| Compound | Space group | Case | lab value | Theory | Remark | Result |
|---|---|---|---|---|---|---|
| rock-salt ZrC | Fm-3m | Gd substituting for Zr, 1 in 16 | - | PBEsol | - | electronic density of states near the Fermi level (within about 0.4 eV) 0.175 states/eV per atom; electron spin polarization in an energy window around E$_{F}$ -0.23 %; cell spin magnetic moment 6.93 μB; maximum site-projected spin moment 6.834 μB |
| Hg2CuTi-type Mn$_{2}$CoGe | - | Pt substitutional on Co, 1 out of 8 | - | r²SCAN | doubtful | electronic density of states near the Fermi level (within about 0.4 eV) 0.517 states/eV per atom; electron spin polarization in an energy window around E$_{F}$ -13.87 %; cell spin magnetic moment 56.34 μB; maximum site-projected spin moment 3.780 μB |
| Ti$_{2}$MoCo$_{6}$Ni$_{3}$ | R3m, No. 160 | neutral Mo-on-Co antisite (next to 6 Co, 1 Mo, 2 Ni and 3 Ti), 36 atoms per supercell | - | HSE06 | - | electronic density of states near the Fermi level (within about 0.4 eV) 0.500 states/eV per atom |
| Mg$_{3}$Ni$_{2}$PdGa$_{3}$ | P-6, No. 174 | - | - | r2SCAN+rVV10 | - | electronic density of states near the Fermi level (within about 0.4 eV) 0.429 states/eV per atom |
| Cu$_{3}$AgO$_{4}$ | Fmmm, No. 69 | - | - | PBEsol | - | electronic density of states near the Fermi level (within about 0.4 eV) 0.528 states/eV per atom; Voigt–Reuss–Hill shear modulus 20.53 GPa; VRH Young's modulus 58.92 GPa; largest normal-mode wavenumber at the simulation cell's Brillouin-zone center 530.9 cm-1; excess enthalpy over a mechanical mixture of P42/mmc AgO and P42/mmc CuO -2.866 meV/atom; ν$_{H}$ 0.435 |
| MgRhCu$_{2}$ | P4/mmm, No. 123 | neutral Cu-site vacancy, 32 atoms per supercell | - | PBEsol | - | electronic density of states near the Fermi level (within about 0.4 eV) 0.547 states/eV per atom |
| Mg2Y3Au3In | Cm | - | - | HSEsol | - | electronic density of states near the Fermi level (within about 0.4 eV) 0.536 states/eV per atom |
| Ti2VAu | P4/mmm | - | - | r²SCAN | - | electronic density of states near the Fermi level (within about 0.4 eV) 1.104 states/eV per atom |
| Fe$_{2}$CoAl$_{4}$ | I4/mmm, No. 139 | Ni substitutional on Al, 1 out of 16 | - | r²SCAN | doubtful: the average over energy may be far from the value at the Fermi level itself, and can even change the other way | electronic density of states near the Fermi level (within about 0.4 eV) 0.843 states/eV per atom |
| Pd$_{2}$AuSn | P4/mmm, No. 123 | - | - | PBEsol | - | electronic density of states near the Fermi level (within about 0.4 eV) 0.494 states/eV per atom |
| Ti$_{6}$CuZn | P4/mmm, No. 123 | neutral Cu-site vacancy, 32 atoms per supercell | - | HISS | doubtful: the average over energy may be far from the value at the Fermi level itself, and can even change the other way | electronic density of states near the Fermi level (within about 0.4 eV) 0.868 states/eV per atom |
| PtAg$_{3}$ | Pm-3m, No. 221 | - | - | LDA | doubtful | electronic density of states near the Fermi level (within about 0.4 eV) 0.306 states/eV per atom |
| ScFeO$_{3}$ | Pnma, No. 62 | - | ScFeO3 (R3c): ordered moment = 3.71 μB (for Fe, 5 K, neutron powder diffraction) | PBEsol | - | electronic density of states near the Fermi level (within about 0.4 eV) 0.503 states/eV per atom; electron spin polarization in an energy window around E$_{F}$ -88.01 %; maximum site-projected spin moment 0.851 μB |
| MnIr$_{4}$Ga$_{3}$ | I4/mmm, No. 139 | Fe substitutional on Mn, 1 out of 4 | - | PBEsol | - | electronic density of states near the Fermi level (within about 0.4 eV) 0.408 states/eV per atom; electron spin polarization in an energy window around E$_{F}$ 7.17 %; cell spin magnetic moment 17.86 μB; maximum site-projected spin moment 3.598 μB |
| Ti$_{3}$Se$_{4}$ | P6$_{3}$/m, No. 176 | N substitutional on Se (6-fold site), 12.5% N-doped | - | AM05 | - | electronic density of states near the Fermi level (within about 0.4 eV) 0.658 states/eV per atom |
| La$_{3}$CoC$_{4}$ | P-1, No. 2 | - | - | MS-PBEl | - | electronic density of states near the Fermi level (within about 0.4 eV) 0.321 states/eV per atom |
| Ca$_{2}$La$_{2}$Ir | P2/m, No. 10 | Pt substitutional on Ir, 1 out of 6 | - | r2SCAN+SOC | - | electronic density of states near the Fermi level (within about 0.4 eV) 0.935 states/eV per atom |
| IrRh2Al3 | P4/mmm | neutral Ir vacancy, 24-atom cell | - | HSE06 | - | electronic density of states near the Fermi level (within about 0.4 eV) 0.228 states/eV per atom |
| ScAu$_{8}$Ag$_{2}$ | C2/m, No. 12 | - | - | HSE06 | - | electronic density of states near the Fermi level (within about 0.4 eV) 0.233 states/eV per atom |
| CaSn$_{2}$Sb | P4/mmm, No. 123 | neutral O interstitial defect, 32 atoms per supercell | - | rMS-RPBEl | - | electronic density of states near the Fermi level (within about 0.4 eV) 0.465 states/eV per atom |
| Nb$_{5}$Se$_{4}$ | I4/m, No. 87 | Mo substitutional on Nb (7-fold site), 1 out of 15 | - | r²SCAN | - | electronic density of states near the Fermi level (within about 0.4 eV) 0.551 states/eV per atom |
| Ti$_{2}$CoAl$_{3}$ | P6$_{3}$/mmc, No. 194 | Ru substitutional on Co, 25% Ru-doped | - | LDA | - | electronic density of states near the Fermi level (within about 0.4 eV) 1.051 states/eV per atom; electron spin polarization in an energy window around E$_{F}$ 0.93 %; cell spin magnetic moment 4.234 μB; maximum site-projected spin moment 0.396 μB |
| Ti4MoNi | P4/mmm | - | - | HSEsol | - | electronic density of states near the Fermi level (within about 0.4 eV) 0.984 states/eV per atom |
| Ta$_{3}$V$_{2}$N$_{5}$ | P-6m2, No. 187 | O substitutional on N (site 1 of 3), 1 out of 20 | - | r²SCAN | - | electronic density of states near the Fermi level (within about 0.4 eV) 0.126 states/eV per atom |